First-principles data

compound, space group, system, functional, remark, result, expt.
suanite (magnesium pyroborate), -, -, an optimally tuned hybrid, -, calculated bandgap 9.36 eV, -
Ti₂FeRu₂Rh₃B₂, Pbam, -, r2SCAN, -, formation energy from the elements -0.62 eV per atom, -
HfCuSiAs (1 0 2), P4/nmm, -, r2SCAN, -, surface energy per unit area 1.36 J/m^2, -
Bi₂Sb₂Se₃, R3̄m, -, r2SCAN+D4, without spin-orbit coupling, calculated bandgap 0.00 eV, -
CuHg2GaTe4, I-42m, -, r2SCAN+rVV10, -, volume 30.6 A^3/atom, -
La₄Ir, I4₁/amd, -, r2SCAN, -, width of the photon-energy interval showing hyperbolic behaviour 0.00 eV; chroma √(a*² + b*²) 19; color coordinate L* 85; colour coordinate a* -6; b* value 18; plasma energy (minimum over polarisation directions) 2.62 eV, -
Mg4Rh7P6, Im-3m, -, r2SCAN+rVV10, -, volume 14.1 A^3/atom, volume 14.18 Å³/atom (diffraction)
Sr2LaSbO6, P21/c, -, HSE06, -, magnetic moment 0.00 μB/atom, -
fergusonite erbium niobate, -, -, r2SCAN, -, formation energy from the elements -3.50 eV per atom, -
ThAuSi, P6̄m2, -, "r2SCAN, for the best-conducting or the mean polarisation", above a zero of ε1 at 0.66 eV that is too damped to count, lowest plasmon energy (best-conducting or mean polarization) 15.00 eV, -
monoclinic double perovskite Sr₂ScNbO₆, -, "temperature: 300, mass of: Sc, mass: 167.3", "Boltzmann equation in r2SCAN, with Sc's mass set to 167.3", -, "orientation-averaged phonon thermal conductivity at 300 K from the Boltzmann transport equation using r²SCAN and a modified mass for one element 3.31 W/m·K; lattice thermal conductivity along the most conductive direction at 300 K (BTE, r2SCAN, atomic mass of one element changed) 3.43 W/m·K; smallest principal component of the lattice thermal conductivity tensor at 300 K from the Boltzmann transport equation with r²SCAN and a modified mass for one element 3.19 W/m·K; κL,max/κL,min at 300 K (r²SCAN, BTE, mass of one element modified) 1.07; direction-averaged κL at 300 K without isotope scattering (r2SCAN phonon BTE, modified atomic mass for one element) 3.31 W/m·K; mean phonon Γ/ω at 300 K (r2SCAN BTE, atomic mass of one species altered) 3.10 %", -
CrZrO4, C2/c, -, r2SCAN+U, -, formation energy from the elements -2.89 eV per atom, -
gamma-Zn3(PO4)2, P21/c, (011) surface, r2SCAN, -, surface energy per unit area 0.56 J/m^2, -
MgZn₃S₄, P4̄3m, -, r2SCAN+rVV10, -, volume 20.1 A^3/atom, -
tetragonal sodium thiophosphate (1 0 1), P4̄2₁c, -, r2SCAN, may be polar, surface energy per unit area 0.60 J/m^2, -
Ca₄Bi₆O₁₃, Amm2, -, r2SCAN+rVV10, -, formation energy from the elements -2.04 eV per atom, -
HfTa2P, Cmcm, -, r2SCAN, -, volume 17.2 A^3/atom, -
Sc₂BiO, P4/nmm, -, "phonons alone in r2SCAN, at 300 K", -, mean free path of conduction electrons at 300 K with the r2SCAN meta-GGA 4.9 nm, -
SnGe3Te4, R3m, -, "r2SCAN+rVV10 with the gap of HSE06, with independent particles", -, film k at 248 nm 2.27; optical constant n of the film at a wavelength of 248 nm 1.01, -
Cs₂PdAg₂, R3̄m, -, r2SCAN, -, theoretical density 4.53 g/cm^3; decomposition energy (negative if stable) 24 meV/atom; atomisation energy per atom 2.26 eV per atom; density of states at the Fermi energy 0.33 per eV per atom, -
perovskite lanthanum tungsten nitride (112̄0), -, -, r2SCAN, -, surface energy per unit area 1.43 J/m^2, -
Sc₃Si₅ (202̄1), P6̄2m, -, r2SCAN, -, WF 4.03 eV, -
molybdenum triiodide, P6₃/mcm, -, r2SCAN+U+rVV10, -, theoretical density 5.27 g/cm^3; decomposition energy (negative if stable) 26 meV/atom, -
TiGeO4, I41/amd, -, r2SCAN, -, formation energy from the elements -2.41 eV per atom, -
Cs₂SiB₄O₉ (1 0 0), C2, -, r2SCAN, -, valence band maximum below the vacuum level 5.62 eV, -
indium monoxide, I4/mmm, "temperature: 300, mass of: O, mass: 115.0", "Boltzmann equation in r2SCAN, with O's mass set to 115", -, "off-diagonal share of the phonon thermal conductivity at 300 K from r2SCAN Boltzmann transport with one atomic species assigned a different mass 1.20 %; four-phonon scattering fraction for heat-carrying modes at 300 K from the Boltzmann transport equation with r2SCAN and an altered atomic mass for one element 7.8 %; mean free path above which phonons carry half of the heat at 300 K (Boltzmann transport equation, r²SCAN, altered mass for one element) 100.1 nm; r2SCAN phonon thermal conductivity in the a direction at 300 K from Boltzmann transport theory with one element's mass artificially altered 18.96 W/m·K; κl,b (300 K, BTE, r2SCAN, mass substitution on one element) 18.96 W/m·K; r²SCAN Boltzmann transport lattice thermal conductivity κ_lat along c at 300 K with an artificial mass for one element 12.85 W/m·K", -
Heusler TbCu₂In (1 0 0), -, -, PBEsol, -, surface energy per unit area 1.43 J/m^2, -
BeZnSi2P4, I-4, "temperature: 300, grain: 20, mass of: P, mass: 74.9", "Boltzmann equation in r2SCAN, with P's mass set to 74.9", -, mean LTC at 300 K and 20 nm grain size from BTE calculations with the r2SCAN meta-GGA after changing one element's atomic mass 5.18 W/m·K, -
Hg₄Se₃S, P3₂21, -, r2SCAN+rVV10, -, theoretical density 8.70 g/cm^3; decomposition energy (negative if stable) 5 meV/atom; atomisation energy per atom 2.01 eV per atom, -
Cd₂ZnS₃, Imm2, -, "PBEsol, with HSE06's band energies", -, "percentage of n-type resistivity due to acoustic-phonon scattering, rounded to the nearest 5% 0.00 %; electron momentum scattering time 47 fs; electron mobility along the highest-mobility axis (full matrix elements) 460 cm²/Vs; absolute value of the Seebeck coefficient S at n = 10¹⁸ cm⁻³ (n-type, same model) 240 μV K⁻¹; electron density-of-states effective mass (HSE06) 0.18 m₀; μ(m*_DOS/m0)^(3/2) for electrons 33 cm²/Vs", -
defect chalcopyrite cadmium thiogallate, I4̄, -, r2SCAN, -, theoretical density 3.95 g/cm^3; decomposition energy (negative if stable) -30 meV/atom; atomisation energy per atom 3.48 eV per atom, density 4.03 g/cm³ (defect chalcopyrite)
B2 TiCo, -, -, r2SCAN, -, max. atomic moment 1.40 μ_B; saturation magnetization 0.39 T; absolute spin polarisation at the Fermi level 66 %; energy of the lowest non-ferromagnetic order relative to the ferromagnetic state 83.8 meV per magnetic atom, -